Simulation summary

- Rb2TiCl2I4 (C2/m): PET-OMat-S (machine-learned potential) (remark: without LO-TO splitting) highest zone-center phonon frequency 348 cm⁻¹
- rhombohedral Al5Ga2As2Sb5 (R3m): GGA-PBEsol shear modulus (Hill average) 31.87 GPa, Young's modulus (Hill average) 80.63 GPa, elastic constant C11 104.8 GPa, elastic constant C12 35.40 GPa, elastic constant C13 30.18 GPa
- cubic BaF2 (Fm-3m), +0.8% biaxial strain in the (110) plane: HSE06 hybrid DFT theoretical band gap 8.74 eV [measured: unstrained BaF2 (Fm-3m): band gap = 10.6 eV (probably a direct gap, at 298 K, by two-photon absorption)]
- HfZrTiTe3S3 (P1): HSE06+D3(BJ) formation energy -1.33 eV per atom
- YAgAs (P-6m2), on the lattice of YPdAs: r2SCAN meta-GGA resistivity times mean free path, ρλ (in the basal plane) 16.02 10⁻¹⁶ Ω m², resistivity times mean free path, ρλ (along c) 14.14 10⁻¹⁶ Ω m²
- orthorhombic AgRb2Br3Cl (Amm2): HSE06 hybrid DFT density of states within about 0.2 eV of the Fermi level 0.462 states/eV per atom
- orthorhombic Ga2In4P3As3 (Pmm2): HSE06 hybrid DFT mean electron effective mass 0.06 electron masses
- NiAs-type ScTe (P63/mmc), +3% uniaxial strain along [11-20], other dimensions held: DFT-LDA lowest optical phonon at the zone centre (negative if imaginary) 119.5 cm⁻¹
- orthorhombic MgY2O4 (magnesium yttrium oxide) (Cmcm): GGA-PBEsol volume 13.0 Å³ per atom
- SrCaIr4Ge4 (Cmmm), +1% biaxial strain in the (001) plane: optB88-vdW theoretical band gap 0.00 eV
- triclinic Cd5ZnS4Te2 (P1): r2SCAN+SOC formation energy -0.72 eV per atom
- rhombohedral ZnAgSH (R-3m): PET-MAD-S 1.6 (machine-learned potential) (remark: without LO-TO splitting) highest zone-center phonon frequency 1545 cm⁻¹
- monoclinic TeO2 (C2): r2SCAN meta-GGA (remark: doubtful: it relaxed to a cell whose proportions differ from the given one's by over 8%) volume 15.7 Å³ per atom [measured: TeO2 (P41212): volume = 14.70 Å³/atom (diffraction)]
- SrPtSn3 (Fmm2): optB88-vdW volume 27.7 Å³ per atom
- SrLa2Se2F4 (I4/mmm), on the lattice of SrLa2S2F4: GW (G0W0@HSE06) theoretical band gap 2.98 eV
- tetragonal BaMgBiF (barium magnesium bismuth fluoride) (P4/nmm): PBE0 theoretical band gap 2.23 eV [measured: band gap = 0.9 eV (LaOAgS-type (1111) tetragonal, powder, diffuse reflectance)]
- monoclinic Na2Cu2TiTe4 (sodium copper titanium telluride) (C2/m): DFT-LDA density of states within about 0.2 eV of the Fermi level 0.346 states/eV per atom
- AlB2-type ScB2 (P6/mmm), +3% uniaxial strain along [0001], other dimensions held: HSE06 hybrid DFT density of states within about 0.2 eV of the Fermi level 0.236 states/eV per atom, mean Fermi velocity 7.237 10⁵ m/s, energy relative to the unstrained cell 11.08 meV/atom, uniaxial stress, positive in tension 11.59 GPa
- orthorhombic PdTi martensite, +1.2% biaxial strain in the (100) plane: GGA-PBEsol volume 15.3 Å³ per atom [measured: unstrained PdTi (Pm-3m): volume = 16.08 Å³/atom (diffraction)]
- monoclinic ordered K0.5Rb0.5IO3 (Pm): r2SCAN meta-GGA volume 18.2 Å³ per atom
- MgCdS2 (R3m), -1.5% biaxial strain in the (0001) plane: CHGNet 0.3.0 (machine-learned potential) energy relative to the unstrained cell 1.923 meV/atom, mean in-plane stress, positive in tension -0.827 GPa
- trigonal TiNb5CN5 (P3m1): PET-OMat-S (machine-learned potential) lowest optical phonon at the zone centre (negative if imaginary) 83.01 cm⁻¹
- orthorhombic ordered Sc0.4Al0.6N (Imm2): r2SCAN meta-GGA lattice constant a 3.222 Å, lattice constant b 16.71 Å, lattice constant c 4.414 Å, density 3.366 g/cm³, mean distance to the nearest neighbour 1.934 Å
- trigonal CrGa2Te4 (chromium gallium telluride) (P-3m1): r2SCAN+rVV10 density of states within about 0.2 eV of the Fermi level 0.342 states/eV per atom, spin polarisation near the Fermi level 58.65 %, largest spin moment on one atom 3.736 μB
- Ba2MgF6 (I4/mmm), -0.75% biaxial strain in the (001) plane: PBEsol+D3 energy relative to the unstrained cell 0.663 meV/atom, mean in-plane stress, positive in tension -0.971 GPa
- rutile RuO2, -2.25% biaxial strain in the (001) plane, other dimensions held: HSE06 hybrid DFT density of states within about 0.2 eV of the Fermi level 0.174 states/eV per atom, energy relative to the unstrained cell 21.85 meV/atom, mean in-plane stress, positive in tension -16.05 GPa
- rhombohedral ordered Cd0.4Zn0.6Se (R3m): LMBJ theoretical smallest direct gap 2.119 eV
- tetragonal Ge (P43212), +3% biaxial strain in the (001) plane: TASK theoretical smallest direct gap 0.647 eV
- cubic intermetallic ScCoPdIn (F-43m): LDA (VWN) net magnetic moment 0.13 μB per atom
- monoclinic Ga2AlTe3 (gallium aluminum telluride) (C2/m), -1.2% uniaxial strain along [010]: HSE06+D3(BJ) theoretical band gap 2.00 eV
- Sn5Ge2Si3 (R3m), at 3 GPa: rev-vdW-DF2 volume 27.4 Å³ per atom
- Zr2TiHfO8 (C222), on the lattice of Zr2TiGeO8: GW (G0W0@r2SCAN) theoretical smallest direct gap 5.141 eV